monoclinic GaAlO3 (space group C2/m), (001) surface, 11.0 Å film; PBE0@PBE; calculated band gap: 4.18 eV; vs measured: GaAlO3 (alloy, R-3c): band gap = 6.45 eV (film, XPS energy-loss onset)
stishovite (SiO$_2$) (space group P4$_2$/mnm), (001) slab, 4.0 Å thick film; DFT-PBE; ionization potential: 6.89 eV; vs measured: SiO2 (amorphous): ionisation energy = 9.4 eV
YSc$_2$Al$_2$N$_5$ (space group C2/m), neutral interstitial H (H$_{i}$), supercell of 30 atoms; DFT-r2SCAN; calculated energy of the lowest unoccupied state relative to the highest occupied state: 0.200 eV
W$_4$Se$_5$Te$_3$ (space group P3m1), neutral antisite Se on the W sublattice (SeW) (site 4 of 4), 36-atom supercell, elemental reference states; PBE+D3(BJ); energy of formation: 3.49 eV
In$_2$AlNP$_2$ (space group P3m1); DFT-r2SCAN; calculated band gap: 0.00 eV
Be$_2$Si$_2$AsP$_3$ (space group Pm); vdW-DF-cx; N(E) within ~0.4 eV of E$_F$: 0.072 states/eV per atom; E$_{mix}$ (ref. BeSiP$_2$ and BeSiAs$_2$, both R3m): 13.88 meV/atom
Bi2Sb2S3Te3 (space group Cm), neutral S vacancy (site 1 of 3), 30-atom cell; r2SCAN+D3(BJ); avg. 1NN radial relaxation around the defect (+ outward, − inward): -0.098 Å; greatest distance moved by any host atom: 0.225 Å
Bi$_2$Sb$_6$Se$_5$STe$_6$ (space group Pm); MACE-MPA-0+D3(BJ) (machine-learned potential); G$_{VRH}$: 16.90 GPa; E$_{VRH}$: 43.92 GPa; highest Γ-point phonon frequency of the simulation cell: 210.4 1/cm; E$_{mix}$ (ref. BiSb$_3$Se$_3$Te$_3$ and BiSb$_3$S$_3$Te$_3$, both R3m): 1.634 meV/atom; Poisson's ratio (Voigt–Reuss–Hill average): 0.299
In4GaP3Sb2 (space group R3m); DFT-PBEsol (remark: without LO-TO splitting); highest phonon wavenumber at q = 0 (without LO–TO splitting): 312 1/cm
hexagonal La2O3 (space group P-3m1), (0001) surface, 18.1 Å film; DFT-r2SCAN; ionization potential: 5.70 eV
Sn2PbGe8Si3 (space group Cm); DFT-PBE; density: 5.103 g/cc; average nearest-neighbor distance ⟨d$_{NN}$⟩: 2.504 Å; a: 13.85 Å; lattice parameter b: 4.137 Å; length of lattice vector c: 12.68 Å; conventional-cell β: 96.11 °
Cd$_4$P$_6$ICl (space group C2); DFT-PBEsol; density: 4.859 g/cc; average nearest-neighbor distance ⟨d$_{NN}$⟩: 2.415 Å; a: 8.102 Å; lattice parameter b: 9.141 Å; length of lattice vector c: 7.482 Å; conventional-cell β: 100.3 °
LaLuSc2Al4O12 (space group C2/m); MACE-MPA-0 (machine-learned potential); formation energy from the elements: -3.36 eV atom⁻¹
α-Zr (space group P6$_3$/mmc), neutral Zr interstitial (Zr$_{i}$), supercell of 36 atoms; DFT-PBEsol; greatest distance moved by any host atom: 0.418 Å
α-PbO2-type GeO2 (space group Pbcn), (010) surface, 8.1 Å film; DFT-PBEsol; ionization potential: 7.77 eV
BiSbSe$_3$, neutral Se vacancy defect (VSe) (next to 2 Bi and 1 Sb) in a sheet, supercell of 20 atoms; DFT-PBE; ionization potential: 5.07 eV
LiFe$_6$Ge$_4$ (space group R$\bar{3}$m), (0001) slab, 6.4 Å thick film; DFT-PBE; N(E) within ~0.2 eV of E$_F$: 0.732 states/eV per atom; spin polarisation near the Fermi level: -26.66 %; highest spin magnetic moment among all atomic sites: 2.076 μB
TiPtSe$_2$Te$_2$ (space group P3m1); PBE+D3(BJ); a: 3.782 Å; length of lattice vector c: 11.11 Å; density: 7.912 g/cc; average nearest-neighbor distance ⟨d$_{NN}$⟩: 2.611 Å; mean spacing of neighbouring layers: 11.11 Å
Al2AsP (space group P21/m); PET-OMAD-S (machine-learned potential); G$_{VRH}$: 33.36 GPa; E$_{VRH}$: 85.78 GPa; highest Γ-point phonon frequency of the simulation cell: 408.8 1/cm; E$_{mix}$ (ref. AlP and AlAs, both R$\bar{3}$m): 11.81 meV/atom; Poisson's ratio (Voigt–Reuss–Hill average): 0.285; Vickers hardness predicted by an empirical model: 5.038 GPa
IrO$_2$ (space group P4$_2$/mnm), (100) slab, 11.4 Å thick film; DFT-PBE; average nearest-neighbor distance ⟨d$_{NN}$⟩: 1.976 Å; film thickness t from the outermost nuclear positions: 11.06 Å; minimum distance between any two atoms: 1.960 Å
Ga$_3$Al$_2$P$_5$ (space group Cm); DFT (LDA); a: 12.70 Å; lattice parameter b: 3.830 Å; length of lattice vector c: 9.379 Å; density: 3.496 g/cc; average nearest-neighbor distance ⟨d$_{NN}$⟩: 2.341 Å; conventional-cell β: 119.5 °
Ge$_7$C (space group C2/m), neutral Ge vacancy defect (VGe) (site 1 of 5), supercell of 32 atoms; DFT-PBEsol; N(E) within ~0.4 eV of E$_F$: 0.180 states/eV per atom
BiGaO3 (space group C2/m), (001) surface, 13.8 Å film; MACE-MPA-0+D3(BJ) (machine-learned potential); surface formation energy: 0.70 J m⁻²
Li2TaNbO6 (space group R3), Zr substituting for Ta, 1 in 4; DFT-r2SCAN; a: 5.152 Å; length of lattice vector c: 13.94 Å; average of the 6 shortest interatomic distances from the doping site: 2.088 Å; volumetric strain based on volume per atom: 1.322 %
alpha-Mg3Bi2 (space group P-3m1), (11-20) surface, 7.0 Å film; DFT-PBE (remark: doubtful: the k-points may have missed a band edge, or a crossing of bands); ionization potential: 4.00 eV
Ge$_3$Hf$_2$SiN$_8$ (space group C2); DFT (LDA) (remark: doubtful); electron effective mass: 0.64 m_0
In$_2$GaAl$_2$P$_5$ (space group R3m); DFT-r2SCAN; a: 3.988 Å; length of lattice vector c: 48.97 Å; density: 3.753 g/cc; average nearest-neighbor distance ⟨d$_{NN}$⟩: 2.398 Å; minimum distance between any two atoms: 2.351 Å
delta-WN (space group P-6m2), Mo substituting for W, 1 in 18; DFT (LDA); N(E) within ~0.4 eV of E$_F$: 0.507 states/eV per atom
β-MoTe$_2$, sheet, 3L; PBE+D3(BJ); cleaving energy: 0.61 J m⁻²
CdZnSSe (space group P3m1), I atom occupying a S lattice site (IS), 1-in-9 replacement; DFT-r2SCAN; substitution energy: 1.48 eV
HgZnS2 (space group P3m1), (11-20) surface, 3.9 Å film; DFT (LDA); CBM depth below vacuum: 3.52 eV
In2SeS (space group Cm), sheet, 2 layers; PBE+D3(BJ); orientationally averaged effective hole mass (harmonic average): 2.543 m_0